With DFT-PBEsol, we obtain for Mg6 S5 Se1 (space group P3m1) ((10-10)-plane biaxial strain: +1%) a hole conductivity effective mass (directional harmonic mean) of 0.680 mₑ, a strain energy of 1.105 meV/atom and an average in-plane stress (tensile positive) of 0.773 GPa.
With DFT (r2SCAN), we obtain for Ge1 Se2 (space group Fdd2) ((001)-plane biaxial strain: +1.5%) (remark: doubtful) a hole conductivity effective mass (directional harmonic mean) of 3.071 mₑ.
With DFT (r2SCAN), we obtain for F3 Na1 Zn1 (space group Pnma) ((001)-plane biaxial strain: +1.5%) (remark: doubtful) a hole conductivity effective mass (directional harmonic mean) of 1.631 mₑ.
With DFT-PBEsol, we obtain for Al1 Ga1 In1 O6 Sc1 (space group R3) (uniaxial [0001] strain of -0.75%) (remark: doubtful) a hole conductivity effective mass (directional harmonic mean) of 2.241 mₑ.
With r²SCAN+D3(BJ), we obtain for Cl4 Zr1 (space group P2/c) (under an applied pressure of 1.5 GPa) (remark: doubtful) a hole conductivity effective mass (directional harmonic mean) of 1.480 mₑ.
Calculations on cubic perovskite SrSnO3 with AM05 yield a hole conductivity effective mass (directional harmonic mean) of 0.987 mₑ.
Calculations on Ba3SrO4 (space group Pm-3m) (+3% uniaxial strain along [001]) with optB88-vdW yield a hole conductivity effective mass (directional harmonic mean) of 0.930 mₑ, a strain energy of 6.759 meV/atom and a uniaxial tensile stress (negative in compression) of 3.325 GPa.
Calculations on O3 Pb1 Ti1 (space group Pm-3m) (under an applied pressure of 5 GPa) with DFT (LDA) yield a hole conductivity effective mass (directional harmonic mean) of 0.392 mₑ.
Calculations on a sheet of BiSb3Se6 with DFT-PBE (remark: doubtful) yield a hole conductivity effective mass (directional harmonic mean) of 1.300 mₑ.
With PBE+D3, we obtain for SnGeSi2O8 (space group P3) (+2.4% biaxial strain in the (0001) plane, other dimensions held) a hole conductivity effective mass (directional harmonic mean) of 2.389 mₑ, a strain energy of 4.451 meV/atom and an average in-plane stress (tensile positive) of 1.581 GPa.
With DFT-PBE, we obtain for ScGa3B4O12 (space group R32) (remark: doubtful) a hole conductivity effective mass (directional harmonic mean) of 2.646 mₑ.
Calculations on Ge3 N8 Si2 Sn1 (space group Pm) (+1.5% shear deformation between [001] and [010]) with PBE+D3 (remark: doubtful) yield a hole conductivity effective mass (directional harmonic mean) of 1.483 mₑ.
With SCAN, we obtain for Na3ScF6 (space group Fm-3m) (remark: doubtful) a hole conductivity effective mass (directional harmonic mean) of 3.572 mₑ.
With DFT-PBE, we obtain for ferroelectric LiTaO3 (space group R3c) (-1.2% biaxial strain in the (0001) plane) (remark: doubtful) a hole conductivity effective mass (directional harmonic mean) of 1.739 mₑ.
With DFT-PBE, we obtain for ordered Ge0.125Si0.875C (space group P3m1) (uniaxial [0001] strain of -0.75%) a hole conductivity effective mass (directional harmonic mean) of 0.634 mₑ, a strain energy of 0.999 meV/atom and a uniaxial tensile stress (negative in compression) of -3.902 GPa.
Calculations on As1 Li6 Nb1 O8 (space group P2) (uniaxial [010] strain of +2%) with RPBE (remark: doubtful) yield a hole conductivity effective mass (directional harmonic mean) of 1.998 mₑ.
Calculations on Ga2 N5 Sc2 Y1 (space group Imm2) (uniaxial [001] strain of +1.6%) with r²SCAN+D3(BJ) yield a hole conductivity effective mass (directional harmonic mean) of 0.468 mₑ, a strain energy of 2.751 meV/atom and a uniaxial tensile stress (negative in compression) of 4.523 GPa.
With DFT (r2SCAN), we obtain for O3 Si1 Zn1 (space group R32) (remark: doubtful) a hole conductivity effective mass (directional harmonic mean) of 1.311 mₑ.
Calculations on Li4 O8 Se1 Te1 (space group Amm2) ((001)-plane biaxial strain: -3%) with SCAN (remark: doubtful) yield a hole conductivity effective mass (directional harmonic mean) of 2.122 mₑ.
Calculations on Ga3 In5 S3 Se5 (space group Pm) ((001)-plane biaxial strain: +1%) with PBE+D3(BJ) yield a hole conductivity effective mass (directional harmonic mean) of 0.158 mₑ, a strain energy of 1.364 meV/atom and an average in-plane stress (tensile positive) of 0.870 GPa.
With DFT-PBEsol, we obtain for ordered Sn0.25Si0.75O2 (space group C2) (under an applied pressure of 9 GPa) a hole conductivity effective mass (directional harmonic mean) of 2.132 mₑ.
With DFT (LDA), we obtain for WMo3S8 (space group P-6m2) (+1.5% uniaxial strain along [11-20]) a hole conductivity effective mass (directional harmonic mean) of 0.696 mₑ.
With rev-vdW-DF2, we obtain for α-GeS (uniaxial [001] strain of +2%) (remark: doubtful) a hole conductivity effective mass (directional harmonic mean) of 0.474 mₑ. As measured, unstrained GeS (orthorhombic layered, Pnma) has a hole mass of 1.59 m_e (along b, 77 K, ARPES).
With DFT-PBE, we obtain for Al2 Ga1 N7 Sc4 (space group I4mm) a hole conductivity effective mass (directional harmonic mean) of 0.356 mₑ.
Calculations on Li2 O6 W1 Zr1 (space group P4/m) with PBE+U (remark: doubtful) yield a hole conductivity effective mass (directional harmonic mean) of 1.871 mₑ.
With DFT-PBE, we obtain for wurtzite CdS (space group P63mc) a hole conductivity effective mass (directional harmonic mean) of 0.334 mₑ. Experimentally, CdS (P63mc) has a hole mass of 0.8 m_e (wurtzite).
With DFT-PBE, we obtain for Mg1 O5 Sn2 (space group Cmcm) (remark: doubtful) a hole conductivity effective mass (directional harmonic mean) of 1.753 mₑ.
With WC, we obtain for zinc-blende Si0.5Ge0.5 a hole conductivity effective mass (directional harmonic mean) of 0.126 mₑ.
With DFT (r2SCAN), we obtain for Ba2 O6 Sn1 Ti1 (space group P4/mmm) (remark: doubtful) a hole conductivity effective mass (directional harmonic mean) of 1.457 mₑ.
With PBE+U, we obtain for Li4 O4 Ti1 (space group Cmcm) (+1% [001] uniaxial strain, lateral dimensions fixed) (remark: doubtful) a hole conductivity effective mass (directional harmonic mean) of 2.071 mₑ.
Calculations on Ba3 O9 Sn1 Ti2 (space group P4/mmm) with DFT-PBE (remark: doubtful) yield a hole conductivity effective mass (directional harmonic mean) of 1.207 mₑ.
With DFT-PBEsol, we obtain for Cd1 Hg1 S3 Zn1 (space group P3m1) a hole conductivity effective mass (directional harmonic mean) of 0.186 mₑ, a Voigt–Reuss–Hill shear modulus of 19.86 GPa, an aggregate Young's modulus Y (VRH) of 54.04 GPa, an elastic tensor component C11 of 93.03 GPa and an elastic tensor component C12 of 49.03 GPa.